DFT results

PET-OMAD-S (machine-learned potential) run on MgPdF6 (No. 148) finished: volume = 12.3 Å³ per atom; vs observed: volume = 12.06 Å³/atom (diffraction)
r2SCAN run on InPbI2Br (Cm) finished: calculated band gap = 1.88 eV
HSE06 run on Ca2SeH2 (No. 139) finished: calculated band gap = 2.89 eV
r2SCAN run on Co2ZrHfAs2 (No. 115) (remark: without LO-TO splitting) finished: highest zone-center phonon = 272 cm⁻¹
PBEsol run on B6AsP3Sb2 (No. 1) (remark: doubtful) finished: mean electronic relative permittivity = 10.52, long-wavelength refractive index (mean over directions) = 3.244
PBEsol run on PbN3Cl (No. 11) finished: volume = 16.7 Å³ per atom
LDA run on CdZn3SeTe3 (Amm2) finished: lowest optical phonon at the zone centre (negative if imaginary) = 36.26 cm⁻¹
r2SCAN+D3(BJ) run on HfSeTe (P3m1), +3.6% uniaxial strain along [11-20] (remark: without LO-TO splitting) finished: highest zone-center phonon = 207 cm⁻¹